Calculated properties

compound	symmetry	system	experiment	theory	remark	formation energy from the elements [eV/atom]
Cu<sub>2</sub>SiSe<sub>4</sub>	I-42m, #121	-	-	MACE-MPA-0 (machine-learned potential)	-	-0.24
BaGeF	R-3m, #166	-	-	HSE06 hybrid DFT	doubtful: it includes the strain energy of another functional's geometry	-2.27
ZrHfSe<sub>2</sub>Te<sub>2</sub>	P2/m, #10	-	-	r2SCAN+rVV10	-	-1.28
Hf<sub>2</sub>ZrNbO<sub>8</sub>	C2/m, #12	-	-	MS2	doubtful: it includes the strain energy of another functional's geometry	-3.36
BaPtBiO<sub>6</sub>	P-31m, #162	-	-	DFT (PBEsol)	-	-1.28
SrZrWO<sub>6</sub>	P312, #149	-	-	r2SCAN meta-GGA	-	-3.10
VGeO<sub>4</sub>	Pmmn, #59	-	-	SOGGA11	doubtful: it includes the strain energy of another functional's geometry	-1.58
Ti<sub>3</sub>B<sub>2</sub>O	C2/c, #15	-	-	r2SCAN+D3(BJ)-ATM	-	-1.40
NaAlS<sub>2</sub>	I-42d, #122	-	-	HSE06 hybrid DFT	-	-1.34
WMoSeTe<sub>3</sub>	P3m1, #156	-	-	SCAN+rVV10	-	-0.24
Y2OIBr	C2/m, monoclinic	-	-	rev-vdW-DF2	-	-2.36
Nb<sub>2</sub>MoSe<sub>2</sub>Te<sub>4</sub>	P3m1, #156	-	-	DFT-LDA	doubtful: it includes the strain energy of another functional's geometry	-0.47
Ta<sub>2</sub>Pd<sub>3</sub>Pt<sub>3</sub>	Pmmm, #47	-	-	SevenNet-0 (machine-learned potential)	-	-0.63
KBe<sub>2</sub>BO<sub>3</sub>F<sub>2</sub>	R32, #155	started as C2	-	r2SCAN meta-GGA	-	-3.07
Na<sub>2</sub>Sn<sub>3</sub>GeTe<sub>6</sub>	C2/m, #12	-	-	DFT (PBEsol)	-	-0.37
ZnPb3O4	Amm2	-	-	HSE06 hybrid DFT	-	-0.90
Bi<sub>2</sub>RuTiO<sub>6</sub>	R-3m, #166	-	-	DFT (PBEsol)	-	-1.52
Sr2AuGa	R3m	-	-	HSE06 hybrid DFT	doubtful: it includes the strain energy of another functional's geometry	-0.53
InGa<sub>3</sub>SbAs<sub>3</sub>	P1, #1	-	-	PET-OMat-S (machine-learned potential)	-	-0.24
TaMnRh<sub>2</sub>	P4/mmm, #123	-	-	DFT-LDA	doubtful: it includes the strain energy of another functional's geometry	-0.16
MnFePtNi	Imm2, #44	-	-	HSE06 hybrid DFT	doubtful: it relaxed to a cell whose proportions differ from the given one's by over 8%	-0.38
cadmium germanium phosphide (CdGeP<sub>2</sub>)	Cm, #8	-	CdGeP2 (I-42d): formation enthalpy -97.2 kJ/mol	DFT (PBEsol)	-	0.05
MnCo<sub>2</sub>Sn	Fm-3m, #225	-	formation enthalpy -62.5 kJ/mol (give or take 0.029, at 298 K, by direct synthesis calorimetry)	MACE-MPA-0 (machine-learned potential)	-	-0.13
Mn<sub>4</sub>C<sub>2</sub>PSe	P-6m2, #187	-	-	MACE-MPA-0 (machine-learned potential)	-	-0.13